First-principles data

1. SiSn (R3m), -1.5% [11-20] uniaxial strain: LAK volume 28.1 Å³/atom
2. Cd<sub>2</sub>MgS<sub>5</sub>Sn<sub>2</sub> (Imm2): PET-OMat-S (machine-learned potential) volume 22.0 Å³/atom
3. rosiaite-type lead metaantimonate, +0.8% (10-10) biaxial strain: r²SCAN+rVV10+SOC volume 14.6 Å³/atom; vs experiment: unstrained PbSb2O6 (P-31m): volume 14.54 Å³/atom (diffraction)
4. HgZnSTe (Pmm2), +1.6% biaxial strain in the (001) plane: PET-OMat-S+D3(BJ) (machine-learned potential) volume 27.1 Å³/atom
5. NbV (Pm-3m): LDA volume 15.0 Å³/atom
6. BiTeTh (P4/nmm): r2SCAN volume 31.5 Å³/atom
7. HgP<sub>2</sub>Ru (R3m), under an applied pressure of 6 GPa: SevenNet-l3i5 (machine-learned potential) volume 19.4 Å³/atom
8. Tl2MgZnH6 (Fm-3m), +0.8% biaxial strain in the (110) plane: PBEsol volume 12.1 Å³/atom
9. NbPtS<sub>4</sub> (P2/m), under an applied pressure of 1 GPa: PBE+D3(BJ) volume 18.3 Å³/atom
10. Mo<sub>3</sub>N<sub>4</sub>W (C2/m), -1.5% [010] uniaxial strain: r2SCAN volume 10.0 Å³/atom
11. Al<sub>2</sub>AsSb (P3m1): PET-OMat-S (machine-learned potential) volume 26.8 Å³/atom
12. Se<sub>3</sub>SiZn (Cm), under an applied pressure of 1 GPa: rVV10 volume 23.7 Å³/atom